DFT results

Nb-Mo compound Nb5Mo3 in P4/mmm by OFR2 -> N(E) within ~0.2 eV of E_F 0.799 states/eV per atom
3R β-CuCNS in R3m, +2% uniaxial strain along [11-20], other dimensions held by PBEsol0 -> computed lowest direct bandgap 4.321 eV; vs measured: CuCNS (rhombohedral beta-CuCNS, R3m): smallest direct gap 3.84 eV (film, UV-vis absorption)
MgPt2Al in I4/mmm by MACE-MPA-0 (machine-learned potential) -> G_H 57.13 GPa, isotropic Young's modulus in the Voigt–Reuss–Hill (VRH) scheme 153.2 GPa, C11 226.7 GPa, C12 109.9 GPa, C13 143.0 GPa, C33 203.6 GPa
Hf-Ni-Ga compound Hf3Ni2Ga in P4/mmm by PET-OMat-S (machine-learned potential) (remark: without LO-TO splitting) -> ω_max(Γ) 186 1/cm
NbWTi2Si4 (niobium tungsten titanium silicide) in Pmm2 by GGA-PBEsol -> volume 14.9 Å^3/atom
MoRh2Zn in P4/mmm by HSE -> N(E) within ~0.2 eV of E_F 0.450 states/eV per atom, average v_F 6.913 10⁵ m/s, G_H 118.4 GPa, isotropic Young's modulus in the Voigt–Reuss–Hill (VRH) scheme 304.1 GPa, C11 427.5 GPa, C12 123.2 GPa
CuMg2AlS4 (copper magnesium aluminum sulfide) in I-4 by HSE (remark: without LO-TO splitting) -> ω_max(Γ) 440 1/cm
MoGe2C3 in P3m1 by HSE -> B_0 207 GPa
Ga3PAs2 in I-4m2 by GGA-PBEsol -> volume 21.8 Å^3/atom
half-Heusler TiCoSb in F-43m by GGA-PBEsol (remark: doubtful) -> harmonic mean of the directional hole effective masses 0.761 m_0; vs measured: hole mass 0.59 m_e (half-Heusler C1b, single crystal, light holes, ARPES)
SrCaLa2Au in P4/mmm by HSE -> lowest optical phonon frequency at Γ (imaginary shown as negative) 38.77 1/cm
ordered HfGa0.5Al1.5 in R-3m by optB88-vdW -> volume 17.1 Å^3/atom